{"compound": "silver indium telluride", "space_group": "P4/mmm, tetragonal", "method": "DFT (PBE)", "cell volume per atom [Å^3/atom]": 28, "lab value": "AgInTe2 (I-42d): volume = 33.02 Å³/atom (diffraction)"}
{"compound": "LuTaO4", "space_group": "P21", "method": "SCAN", "remark": "doubtful", "direction-averaged hole mass mh (harmonic mean) [m0]": 2.983}
{"compound": "SnGe3Se4", "space_group": "Cm, monoclinic", "method": "PET-OMAD-S (machine-learned potential)", "cell volume per atom [Å^3/atom]": 23}
{"compound": "NbSiCSn", "space_group": "P3m1", "method": "rev-vdW-DF2", "DOS near EF (about ±0.4 eV) [states/eV per atom]": 0.608}
{"compound": "2H-tungsten diselenide", "system": "P = 1.5 GPa", "method": "PBE+D3(BJ)", "minimum optical phonon frequency ω_min at the Γ point (imaginary modes negative) [cm-1]": 30.89}
{"compound": "Ti2GeO6", "space_group": "C2", "method": "WC", "CBM effective mass [m0]": 1.77}
{"compound": "MoSeTe", "system": "sheet, +3% biaxial strain in its plane", "method": "DFT (PBEsol)", "average nearest-neighbour interatomic distance [Å]": 2.607, "thickness excluding van der Waals radii [Å]": 3.399, "minimum first-shell distance around Te [Å]": 2.713, "distance from tellurium to the furthest atom in its first coordination sphere [Å]": 2.713}
{"compound": "copper(I) aluminate", "space_group": "I-42d, tetragonal", "method": "DFT (PBEsol)", "a-axis lattice constant [Å]": 4.514, "lattice parameter c [Å]": 8.524, "density ρ [g/cc]": 4.686, "average nearest-neighbour interatomic distance [Å]": 1.853, "minimum first-shell distance around O [Å]": 1.774, "distance from oxygen to the furthest atom in its first coordination sphere [Å]": 1.774, "lab value": "CuAlO2 (delafossite, R-3m): density = 5.06 g/cm³"}
{"compound": "Mo2SeTe3", "space_group": "Imm2, orthorhombic", "system": "+1% biaxial strain parallel to (010)", "method": "rev-vdW-DF2", "cell volume per atom [Å^3/atom]": 25}
{"compound": "YNiGa3", "space_group": "Cmmm, orthorhombic", "method": "PET-OMat-S (machine-learned potential)", "cell volume per atom [Å^3/atom]": 18}
{"compound": "beta-indium monoselenide", "space_group": "P6_3/mmc, hexagonal", "method": "hybrid DFT (HSE06)", "calculated Eg (direct) [eV]": 1.012, "lab value": "band gap = 1.34 eV (single crystal, 17 K, optical absorption edge)"}
{"compound": "CuMnP", "space_group": "P-62m, hexagonal", "method": "MACE-MPA-0 (machine-learned potential)", "remark": "doubtful: it relaxed to a cell whose proportions differ from the given one's by over 8%", "minimum optical phonon frequency ω_min at the Γ point (imaginary modes negative) [cm-1]": 82.71}
{"compound": "lead hafnate", "space_group": "I4/m, tetragonal", "system": "+3% (001) biaxial strain, out-of-plane dimension fixed", "method": "DFT (PBEsol)", "CBM effective mass [m0]": 0.41}
{"compound": "platinum", "method": "DFT (PBEsol)", "cell volume per atom [Å^3/atom]": 15, "lab value": "volume = 15.08 Å³/atom (diffraction)"}
{"compound": "Al2PSb", "space_group": "P-4m2, tetragonal", "method": "DFT (PBEsol)", "density ρ [g/cc]": 3.511, "average nearest-neighbour interatomic distance [Å]": 2.470, "a-axis lattice constant [Å]": 4.103, "lattice parameter c [Å]": 5.808, "mean bond length between the Al site and its 4 nearest neighbours [Å]": 2.517}
{"compound": "Al4TiC4", "space_group": "P-3m1", "method": "PET-OMat-S (machine-learned potential)", "cell volume per atom [Å^3/atom]": 11}
{"compound": "SnWO5", "space_group": "Pm, monoclinic", "system": "+2.25% (010) biaxial strain, out-of-plane dimension fixed", "method": "DFT (PBE)", "remark": "doubtful", "direction-averaged hole mass mh (harmonic mean) [m0]": 2.089}
{"compound": "Ce3Tl", "space_group": "Pm-3m", "method": "SevenNet-l3i5 (machine-learned potential)", "formation energy [eV atom⁻¹]": -0.1}
{"compound": "LiBiZr2Se6", "space_group": "Pmm2", "system": "at 2 GPa", "method": "optB88-vdW", "calculated Eg (direct) [eV]": 0.849}
{"compound": "Nb6AlAs", "space_group": "Pm-3, cubic", "method": "PET-MAD-S 1.6 (machine-learned potential)", "remark": "without LO-TO splitting", "ω_max(Γ) [cm-1]": 296}
{"compound": "LaLuAl2O6", "space_group": "Pmma, orthorhombic", "system": "Pmma site ordering, fraction of unlike pairs = 33%", "method": "MACE-MPA-0 (machine-learned potential)", "cell volume per atom [Å^3/atom]": 11}
{"compound": "W3Nb", "space_group": "P2/m, monoclinic", "method": "PET-OMAD-S (machine-learned potential)", "shear modulus (VRH average) [GPa]": 97.63, "VRH Young's modulus [GPa]": 260.1, "Poisson's ratio (Voigt–Reuss–Hill average)": 0.332, "longitudinal acoustic velocity (polycrystalline average) [km s⁻¹]": 4.833, "polycrystalline shear wave velocity [km s⁻¹]": 2.424, "ΘD (elastic) [K]": 320.5}
{"compound": "ScAg2In", "space_group": "Fm-3m, cubic", "method": "rVV10", "calculated band gap [eV]": 0.0}
{"compound": "ScBiAl2O6", "space_group": "P4/mmm", "method": "DFT (PBEsol)", "remark": "doubtful", "direction-averaged hole mass mh (harmonic mean) [m0]": 1.009}